DFT results

formula; space group; case; observed; functional; remark; result
Al3Ga2BN6; P3m1, #156; -; -; LDA; -; atomic volume 9.8 Å³ per atom
Al2CuAg2Ir; P-4m2, #115; -; -; PBEsol; -; atomic volume 17.5 Å³ per atom
Cr3ZnNiO8; Cmc21, #36; -; -; r2SCAN; -; maximum local spin moment 2.340 μB
CaAgAs; P-62m; +0.8% biaxial strain in the (0001) plane; -; PBE+D3(BJ); -; "ΔE vs. the undeformed cell 1.088 meV per atom; average in-plane stress (tensile positive) 1.015 GPa"
silicon diselenide; P6222, #180; -; -; rSCAN; -; calculated smallest direct gap 1.228 eV
Hg5CdTe6; C2, #5; (001) in-plane biaxial strain of +2%; -; PET-OMat-S (machine-learned potential); -; atomic volume 34.6 Å³ per atom
Mo3NbC2N2; Pm, #6; (010) in-plane biaxial strain of -2.4%; -; BLYP; -; atomic volume 10.7 Å³ per atom
MoTiN2; P-6m2, #187; (0001) in-plane biaxial strain of -0.5%; -; PBEsol; -; "electronic density of states near the Fermi level (within about 0.2 eV) 0.515 states/eV per atom; ΔE vs. the undeformed cell 0.680 meV per atom; average in-plane stress (tensile positive) -2.064 GPa"
PtCo4Fe3; Cmmm, #65; -; -; MACE-MPA-0 (machine-learned potential); -; "arithmetic mean of the Voigt and Reuss shear moduli 69.44 GPa; Hill Young's modulus EH 187.1 GPa; Poisson's ratio (Voigt–Reuss–Hill average) 0.347; vL (polycrystal) 5.403 km s⁻¹; aggregate shear-wave velocity VS 2.613 km s⁻¹; ΘD (elastic) 379.7 K"
Hf2MgO5; Cmcm, #63; (010) in-plane biaxial strain of -1%; -; PBE; -; calculated smallest direct gap 4.956 eV
HfIn2MgO6; P-3m1, #164; under uniaxial strain of +0.75% in the [11-20] direction; -; r²SCAN+D3(BJ)-ATM; doubtful; harmonic average of the effective mass of holes over crystal directions 1.695 mₑ
antifluorite magnesium stannide; -; at 2 GPa; Mg2Sn (antifluorite, Fm-3m) at ambient pressure: band gap 0.21 eV (298 K); GW (G0W0 from PBE); -; calculated E_gap 0.28 eV
CoFeGe2; P21, #4; with the lattice vectors of FeCoSi2; -; PBEsol; -; maximum local spin moment 0.714 μB
MnCuSb; I-4m2, #119; under uniaxial strain of +1% in the [001] direction; -; PBEsol; -; "unit cell dimension a 4.228 angstrom; c-axis length 5.998 angstrom; crystallographic density Dx 7.442 g/cm^3; mean NN distance 2.592 angstrom; shortest Sb–neighbor distance in the first coordination shell 2.592 angstrom; maximum distance from Sb to its first-shell neighbors 2.592 angstrom"
InAg3Au; R3m, #160; (0001) in-plane biaxial strain of +1.5%; -; PBEsol; -; "electronic density of states near the Fermi level (within about 0.2 eV) 0.294 states/eV per atom; average in-plane stress (tensile positive) 2.168 GPa"
molybdenum dibromide dioxide; -; free-standing 2D crystal; -; HSE06@PBE; -; ionization potential 7.71 eV
monoclinic cobalt metagermanate; -; magnetic ordering: ferromagnetic; CoGeO3 (C2/c): volume 11.11 Å³/atom (diffraction); PBEsol; -; atomic volume 10.9 Å³ per atom
NbCrPbBaO6; F-43m, #216; -; -; r2SCAN; doubtful: it includes the strain energy of another functional's geometry; formation energy from the elements -2.63 eV/atom
GaInN2; P3m1, #156; -; In0.5Ga0.5N (alloy, wurtzite, P63mc): band gap 1.75 eV (film, 295 K, optical absorption); HSE06; -; calculated E_gap 1.27 eV
NaLaHf2O6; I-42m; -; -; MACE-MPA-0 (machine-learned potential); -; atomic volume 13.5 Å³ per atom
Sn3Ge3N8; C2, #5; under uniaxial strain of +0.5% in the [100] direction; -; RPBE; -; me* 0.13 mₑ
SiO2; C2/c; -2.25% biaxial strain in the (001) plane; unstrained SiO2 (C2/c): volume 17.22 Å³/atom (diffraction); PBEsol; -; atomic volume 12.5 Å³ per atom
Sr5Si3; I4/mcm, #140; (001) in-plane biaxial strain of +1.5%; -; PBE; -; "ΔE vs. the undeformed cell 3.054 meV per atom; average in-plane stress (tensile positive) 0.894 GPa"
BaLiAs; P-6m2, #187; -; -; GW (G0W0 from PBEsol); -; calculated smallest direct gap 1.047 eV